r²SCAN+rVV10//rev-vdW-DF2 run on CF₂* → CF* + F* on Rh(211) (remark: the same calculation in rev-vdW-DF2 missed its lab check; the slab's lower magnetic state isn't used) finished: activation barrier from the adsorbed reactant = 0.53 eV
DFT (PBEsol) run on Hf₀.₅Zr₀.₅O₂ in the tetragonal P42/nmc structure with Be replacing 3.12% of the cations, charge-balanced by vacancies on 1.56% of the O sites, on a (001) polar-phase template at +2% epitaxial strain, in its own energetically favored orientation, one Zr₁₆Hf₁₅BeO₆₃ quasirandom configuration (remark: the same calculation in r2SCAN+rVV10 missed its lab check; the tetragonal cell is distorted, and is tetragonal only on average; functionals disagree widely) finished: mean static permittivity (at fixed strain) = 18.5, static permittivity normal to the film (at fixed strain, with its fourfold axis in the film's plane) = 19.6, lowest principal static permittivity (at fixed strain) = 14.6, middle principal static permittivity (at fixed strain) = 20.0, highest principal static permittivity (at fixed strain) = 20.9
DFT (r2SCAN) run on amorphous indium gallium zinc oxide with an atomic ratio of In:Ga:Zn = 1:1:2, O atom (bonded to 1 In and 2 Ga; 3.42 Å from the defect) at an O vacancy (charge +2; the missing O was bonded to 1 In, 1 Ga and 2 Zn; nearest metals Zn at 2.4 Å, In at 2.4 Å, Zn at 2.6 Å, Ga at 2.8 Å and Ga at 3.6 Å) (remark: such values missed their lab check; a learned potential made the glass; includes a lasting rearrangement of the glass) finished: quadrupole coupling C_Q of ¹⁷O = 4.43 MHz, field-gradient asymmetry η = 0.87
DFT (r2SCAN) run on tungsten carbide (WC) (P6̄m2) finished: bulk modulus = 404 GPa [measured: bulk modulus = 411.8 GPa (powder, synchrotron XRD in a diamond anvil cell to 50 GPa)]
PBEsol ΔSCF on r²SCAN+rVV10 geometries run on bare, unpassivated (110) RuAl, O atom (bonded to H and C, and to Al of the surface; donating an H bond to O) of intact adsorbed acetylacetone (enol), 1.00 nm⁻² coverage (remark: its lab check passed, but had no case like this) finished: core-level O 1s binding energy (from the Fermi level, calibrated to one measured line) = 532.60 eV
ωB97M-V//ωB97X-D3(BJ) run on the gas-phase dissociation GaCl3(OH2)⁺ → GaCl3 + H2O⁺ (remark: not checked against measurements) finished: dissociation energy at 0 K = 2.83 eV
RPBE ΔSCF on r²SCAN+rVV10 geometries run on pristine Cu(111), surface Cu atom (bonded to 9 Cu, and to Ge of the adsorbate; level with the adsorbate-free surface's top heavy atom; one of 2 alike) beside reacted GeI4 (split into GeI (on Cu) and 3 × I (on Cu)), 1.14 nm⁻² coverage (remark: its lab check passed, but had no case like this; other products may be lower) finished: core-level Cu 2p3/2 binding energy (from the Fermi level, calibrated to one measured line) = 932.98 eV, core-level Cu 2p3/2 binding-energy shift (relative to the substrate's own line) = 0.17 eV
r²SCAN+rVV10 run on antipolar orthorhombic (Pbca) ZrO2 with La on 12.5% of the cation sites and compensating vacancies on 3.12% of the O sites, with the dopants filling adjacent cation planes in turn, normal to the polar phase's c axis, Zr₂₈La₄O₆₂ supercell, zero stress (remark: not checked against measurements; the antipolar phase is strongly distorted) finished: energy relative to the monoclinic phase = -37.6 meV per formula unit
HSE06 on r²SCAN geometries run on low-density a-InGaZnO₄ (ρ = 4.75 g/cm³), 24 Zn atoms, pristine, quenched model 1 (remark: such values missed their lab check; a learned potential made the glass) finished: mean size of the quadrupole coupling C_Q of ⁶⁷Zn (over all) = 30.4 MHz, mean size of the quadrupole coupling C_Q of ⁶⁷Zn (over the 4 bonded to 3 O) = 55.8 MHz, mean size of the quadrupole coupling C_Q of ⁶⁷Zn (over the 19 bonded to 4 O) = 25.7 MHz
HSE06-D3(BJ)//r²SCAN+rVV10 run on amorphous WO₃ with 4.1 × 10¹⁴ OH/cm² (model of W native oxide), reaction O-H* + MoCl5 → O-MoCl4* + HCl at a full inhibitor layer of butylphosphonic acid (bound by BuPO3H2 + OH* → PC4H10O3* + H2O; 1.4 per nm²), lateral cell area: 1.46 nm² (remark: not checked against measurements; from a constrained structure, not a true saddle; one patch of a glass that a learned potential made; the products lie above the transition state) finished: transition-state energy (relative to the separated reactants) = 0.13 eV, shift of the transition-state energy by the inhibitor (inhibited less uninhibited surface, each at its best site) = 0.38 eV
scalar-relativistic r²SCAN run on isolated neutral S–Os atom pair, spin-polarized (unrestricted), lowest state found finished: net number of unpaired spins (1.3 Å apart) = 0.00, net number of unpaired spins (1.4 Å apart) = 0.00, net number of unpaired spins (1.5 Å apart) = 0.00, net number of unpaired spins (1.6 Å apart) = 0.00, net number of unpaired spins (1.8 Å apart) = 2, net number of unpaired spins (2 Å apart) = 4
scalar-relativistic PBE0 run on isolated neutral Mg–Sb atom pair, lowest-energy electronic solution found, classical scattering integral over the repulsive part of the pair potential, energy as ECM (remark: not checked against measurements; the basis may hold a barely bound electron too tightly) finished: momentum-transfer cross section (at 3000 eV) = 0.537 Å²